DFT results

| Crystal | Symmetry | System | experiment | Theory | Remark | Result |
|---|---|---|---|---|---|---|
| Ru1 S2 | P4₂/mnm, No. 136 | - | - | GGA-PBEsol | - | density of states N(E) averaged over approximately EF ± 0.2 eV 0.364 states/eV per atom; direction-averaged ωp 2.823 eV; free-carrier plasma energy in the ab plane 2.999 eV; c-axis Drude plasma frequency 2.433 eV; direction-averaged ρλ 24.54 10⁻¹⁶ Ω m²; in-plane ρλ product 22.38 10⁻¹⁶ Ω m² |
| Ga2 In1 P3 | Imm2, No. 44 | -2% biaxial strain in the (001) plane | - | GGA-PBEsol | - | V/N 21 Å³ per atom |
| Mn1 Te1 | P6₃/mmc, No. 194 | -1% biaxial strain in the (0001) plane | unstrained Mn1 Te1 (NiAs type, P63/mmc): a = 4.12, c = 6.69 Å; unstrained Mn1 Te1 (hexagonal, P63/mmc): density = 6 g/cm³ (298 K) | GGA-PBEsol | - | a-axis length 3.932 angstrom; mass density 7.258 g cm⁻³; mean distance to the closest neighbouring atom 2.754 angstrom; d_min(Te–first shell) 2.754 angstrom; d_max from Te to its first coordination shell 2.754 angstrom; strain perpendicular to the (0001) plane 0.763 % |
| ordered In₀.₅Al₀.₅Sb | R3m, No. 160 | -2% uniaxial strain along [0001] | - | GGA-PBE | - | energy relative to the unstrained structure 3.128 meV per atom; uniaxial stress (+ tensile, − compressive) -1.491 GPa |
| Cd2Sb2O7 | Fd-3m | - | - | PBE+D3 | doubtful: it includes the strain energy of another functional's geometry | enthalpy of formation -1.1 eV atom⁻¹ |
| Ba1 O6 Pb1 Zr2 | Cm, No. 8 | - | - | LDA | doubtful: it includes the strain energy of another functional's geometry | enthalpy of formation -3.2 eV atom⁻¹ |
| LaLuGa2O6 | P4/mmm | - | - | GGA-PBE | - | lowest q = 0 optical phonon frequency ν_opt (minus sign if imaginary) -159.9 cm^-1; direction-averaged optical dielectric constant 4.973; orientationally averaged refractive index in the long-wavelength limit 2.230; signed birefringence (nε − nω) 0.002 |
| WSe3 | P6/mmm | - | - | GGA-PBE | - | bulk elastic modulus 57 GPa |
| bcc Ag | - | - | - | PBE+SOC | - | density of states N(E) averaged over approximately EF ± 0.2 eV 0.292 states/eV per atom; mean Fermi velocity ⟨vF⟩ 13.66 10⁵ m/s |
| zinc-blende FeN | - | - | FeN (P63/mmc): bulk modulus = 185 GPa (single crystal, single-crystal synchrotron XRD in a diamond anvil cell) | PET-OMat-S (machine-learned potential) | - | bulk elastic modulus 254 GPa |
| Ga2AlSbAs2 | Imm2 | - | - | RPBE | doubtful: the gap is so narrow that the bands may be crossed or inverted | calculated electronic band gap 0.1 eV |
| LuBiAl2O6 | R3 | +2.4% biaxial strain in the (0001) plane, other dimensions held | - | GGA-PBEsol | - | hole eff. mass (directional harmonic avg.) 1.717 m0 |
| NaBiHf2O6 | P4/mmm | - | - | WC | - | V/N 14 Å³ per atom |
| ordered W₀.₅Mo₀.₅Te₂ | P-6m2, No. 187 | at 6 GPa | - | rev-vdW-DF2 | doubtful | calculated minimum vertical band gap 0.797 eV |
| Cd4 Mg2 S3 Se3 | P3m1, No. 156 | at 8 GPa | - | r²SCAN | - | hole eff. mass (directional harmonic avg.) 0.461 m0 |
| ordered Cs₀.₅Li₀.₅Te | P6₃/mmc, No. 194 | - | - | GGA-PBE | - | mass density 3.942 g cm⁻³; mean distance to the closest neighbouring atom 3.130 angstrom; a-axis length 5.014 angstrom; lattice parameter c 15.29 angstrom; mean distance d_avg of the 6 nearest atoms from the Cs site 3.786 angstrom |
| vacancy-ordered double perovskite Cs₂SnI₆ | - | -3% biaxial strain in the (001) plane | - | WC | without LO-TO splitting | maximum zone-center phonon frequency (no LO-TO splitting) 170 cm^-1 |
| C40 CrSi2 | P6222 | +3% uniaxial strain along [0001] | unstrained CrSi2 (P6422): volume = 12.02 Å³/atom (diffraction) | vdW-DF-cx | - | V/N 12 Å³ per atom |
| Ba2ZnMoO6 | Fm-3m | -1.5% biaxial strain in the (001) plane | - | MACE-MPA-0 (machine-learned potential) | - | V/N 14 Å³ per atom |
| Br4 Cu1 Ga1 | - | sheet, +2% biaxial strain in its plane | - | GGA-PBEsol | - | ionization potential (IP) 5.2 eV |
| As1 Cu1 F4 | Cmmm, No. 65 | at 9 GPa | - | GGA-PBEsol | doubtful | density of states N(E) averaged over approximately EF ± 0.2 eV 0.525 states/eV per atom |
| Co6 Nb1 W1 | P4/mmm, No. 123 | +3.6% biaxial strain in the (001) plane, other dimensions held | - | r²SCAN | - | calculated electronic band gap 0.0 eV |
| TaVS2Se2 | - | sheet | - | GGA-PBEsol | - | calculated electronic band gap 0.0 eV |
| As1 Ga1 In1 P1 | P3m1, No. 156 | -3% uniaxial strain along [0001] | - | GGA-PBE | without LO-TO splitting | maximum zone-center phonon frequency (no LO-TO splitting) 339 cm^-1 |